Calculated properties

manganese diantimonide (space group I4/mcm, #140) by HISS => lowest optical-branch frequency at the BZ center (negative for an imaginary mode) 16.98 cm⁻¹
MnP-type nickel monosilicide (space group Pnma, #62), -1% biaxial strain in the (100) plane by PBEsol => D(E) averaged from about 0.2 eV below to about 0.2 eV above E_F 0.239 states/eV per atom, strain-induced change in total energy 2.257 meV/atom, mean in-plane stress (negative in compression) -3.239 GPa
Mn3Pt2 (space group P4/mmm, #123), -1% uniaxial strain along [100] by r²SCAN (remark: not the ground state; doubtful) => strain-induced change in total energy 0.760 meV/atom, tension-positive uniaxial stress -1.632 GPa
B4P3N (space group Imm2, #44) by GW (G0W0@HSE06) => computed E_gap 1.11 eV
MgPd2Ag (space group P4/mmm, #123) by PBEsol => elastic modulus C13 125.6 GPa, elastic modulus C33 147.1 GPa, elastic modulus C44 81.50 GPa, polarization-averaged intraband plasma energy 5.678 eV, basal-plane Drude plasma energy ħω_p 5.833 eV, bare c-axis plasma frequency ω_p,c 5.356 eV
Cu2ScAlSe4 (space group I-42m, #121), +0.5% biaxial strain in the (001) plane by r2SCAN+D3(BJ)+SOC => strain-induced change in total energy 0.250 meV/atom, mean in-plane stress (negative in compression) 0.355 GPa
LaAuAs (space group P63/mmc, #194) by LDA => formation energy -1.00 eV per atom
Hg2GePbBi4 (space group I-4, #82) by r²SCAN => D(E) averaged from about 0.2 eV below to about 0.2 eV above E_F 0.200 states/eV per atom
C2I4S2 (space group P21/c) by r2SCAN+D3(BJ) => formation energy 0.28 eV per atom
ordered GeS0.5Se1.5 (space group P-1, #2) by TM => computed E_gap 0.00 eV
ZrPdSn (space group P63/mmc, #194) by r2SCAN+rVV10 => average volume per atom 19.1 Å3/atom [measured: ZrPdSn (F-43m): volume 21.05 Å³/atom (diffraction)]
TiMnPt2 (space group I4/mmm, #139) by PBEsol+SOC => D(E) averaged from about 0.2 eV below to about 0.2 eV above E_F 0.804 states/eV per atom, maximum atom-resolved spin moment 3.374 μB, maximum absolute local orbital moment 0.029 μB
Co2NiSi3P6 (space group C2, #5), at 8 GPa by LDA => average volume per atom 14.9 Å3/atom
Ca2AuO2Br (space group R-3m), -3% biaxial strain in the (0001) plane by r²SCAN => computed E_gap 3.37 eV
ordered Sn0.375Ge0.625 (space group Cm, #8), +1% biaxial strain in the (001) plane by HSE06 => computed E_gap 0.00 eV
CsCl-type TiRu by AM05+SOC => computed E_gap 0.00 eV [measured: band gap 0 eV (B2, a metal, no gap)]